Computed values

| Crystal | Space group | Case | Theory | Remark | Cell volume per atom [Å³/atom] | lab value |
|---|---|---|---|---|---|---|
| trigonal Cu2HfP2 | P-3m1 | at a pressure of 8 GPa | r²SCAN | - | 14 | - |
| cubic trihafnium tetranitride | - | -1.5% uniaxial strain parallel to [110] | PET-MAD-S 1.6 (machine-learned potential) | - | 11 | unstrained Hf3N4 (I-43d): volume 10.75 Å³/atom (diffraction) |
| MgAg2GeS4 | P-42m | - | PET-OMAD-S (machine-learned potential) | - | 22 | - |
| orthorhombic BaO3 | Aea2 | at a pressure of 7.5 GPa | MACE-MPA-0 (machine-learned potential) | doubtful: it relaxed to a cell whose proportions differ from the given one's by over 8% | 16 | - |
| tetragonal ordered AlP0.8As0.2 | I-4 | - | PET-OMat-S (machine-learned potential) | - | 21 | - |
| monoclinic Ga4O7Sr | C2/c | - | vdW-DF2 | - | 15 | volume 14.11 Å³/atom (diffraction) |
| Cu3NbS3Se | R3m | - | PET-MAD-S 1.6 (machine-learned potential) | - | 21 | - |
| tetragonal MgRh2W | P4/mmm | +1.5% isotropic strain within the (100) plane | r2SCAN+SOC | - | 15 | - |
| rhombohedral MoP3TaW | R3 | - | HISS+SOC | - | 14 | - |
| InAl6Sb3As4 | C2/m | at 8 GPa | LDA | - | 19 | - |
| monoclinic ordered HfSi0.75Ge0.25 | Pm | - | PET-OMat-S (machine-learned potential) | - | 17 | - |
| karrooite (magnesium dititanate) | - | - | rigid-ion Morse (force field) | - | 12 | volume 11.37 Å³/atom (diffraction) |